Computed values

NaAlSnPbO6 (space group #146) was studied in hybrid DFT (HSE06), where its ΔE_f equals -1.80 eV per atom.
Ag4HgGe2O7 (space group #9) was studied in MACE-MPA-0+D3(BJ) (machine-learned potential), where its ΔE_f equals -0.88 eV per atom.
Cu5AuAg2In6Sn2 (space group #42) (-1.2% equibiaxial strain in (010)) was studied in DFT (r2SCAN), where its volume per atom equals 18.9 A^3/atom.
BeHgGe2P4 (space group #40) was studied in DFT-PBEsol, where its E − E(I-4 ordering) equals 21.55 meV/atom.
YGaSnSi (space group #123) (+2% equibiaxial strain in (110)) was studied in DFT (r2SCAN), where its DOS near E_F (about ±0.2 eV) equals 0.383 states/eV per atom, its strain-induced change in total energy equals 6.861 meV/atom and its mean in-plane normal stress in the tension-positive convention equals 2.545 GPa.
Within MACE-MPA-0 (machine-learned potential), ZrCoZn5 (space group P4/mmm) (-2.4% biaxial strain in the (001) plane) is found to have a strain-induced change in total energy of 6.384 meV/atom and a mean in-plane normal stress in the tension-positive convention of -2.715 GPa.
ReCu2Zn (space group #123) was studied in MACE-MPA-0 (machine-learned potential), where its ΔE_f equals 0.14 eV per atom.
C6H8Al2O4 (space group #2) was studied in DFT (LDA) (remark: doubtful: it includes the strain energy of another functional's geometry), where its ΔE_f equals -0.89 eV per atom.
Within MACE-MPA-0+D3(BJ) (machine-learned potential), RbKCdO2 (space group I4mm) (+3% biaxial strain in the (001) plane, other dimensions held) is found to have a strain-induced change in total energy of 6.528 meV/atom and a mean in-plane normal stress in the tension-positive convention of 1.345 GPa.
Ni3In (space group #221) (FM) was studied in DFT (LDA), where its DOS near E_F (about ±0.4 eV) equals 1.258 states/eV per atom, its spin polarization near E_F equals -22.56 % and its highest spin moment of any atom equals 0.217 Bohr magnetons.
MnSn2 (space group #140) (+1.2% equibiaxial strain in (110)) was studied in PET-OMat-S (machine-learned potential), where its volume per atom equals 19.8 A^3/atom. Experiment gives unstrained MnSn2 (I4/mcm) a volume of 19.94 Å³/atom (157 K, diffraction).
Within DFT (LDA), GeIn4STe6 (space group P-3m1) (remark: doubtful: it includes the strain energy of another functional's geometry) is found to have a ΔE_f of -0.22 eV per atom.
Within DFT (r2SCAN), ScTiRu6B (space group #131) is found to have a theoretical density of 9.445 g/cm^3, an average nearest-neighbor distance of 2.237 Å, a lattice parameter along the a axis of 5.646 Å and a c-axis length of 7.832 Å.
Within AM05, LaCuO2 (space group #194) is found to have an electron effective mass m* of 0.83 m₀.
LiZnSeH (space group #166) was studied in DFT (LDA) (remark: doubtful: it relaxed to a cell whose proportions differ from the given one's by over 8%), where its harmonic mean of the directional hole effective masses equals 0.468 m₀.
NbCr6Mo (space group #123) was studied in SevenNet-l3i5 (machine-learned potential), where its ΔE_f equals 0.00 eV per atom.
Within DFT-PBEsol, Au5InS4 (space group #2) (keeping the Au5BiS4 lattice) is found to have a calculated VBM–CBM gap of 0.00 eV.
Cs2CaMn2Te4 (space group C2/m) was studied in DFT-PBEsol, where its electron effective mass m* equals 3.18 m₀.
Within rev-vdW-DF2, a 2D sheet of TaReS2Se2 (remark: doubtful) is found to have an electron affinity χ of 4.75 eV.
Bi2SiN2O2 (space group #164) (keeping the Bi2CN2O2 lattice) was studied in vdW-DF-C09, where its electron effective mass m* equals 0.56 m₀.
Within DFT (LDA), Li2NbVS4 (space group #187) is found to have a B_0 of 94 GPa.
Nb3Si5C8 (space group #156) (at 9 gigapascals) was studied in AM05, where its calculated VBM–CBM gap equals 0.00 eV.
HfMn2Cu3 (space group #123) was studied in DFT (r2SCAN), where its DOS near E_F (about ±0.4 eV) equals 0.678 states/eV per atom, its spin polarization near E_F equals 7.36 % and its highest spin moment of any atom equals 4.091 Bohr magnetons.
Within rMS-RPBEl, In5P2Sb3 (space group Imm2) is found to have a volume per atom of 31.6 A^3/atom.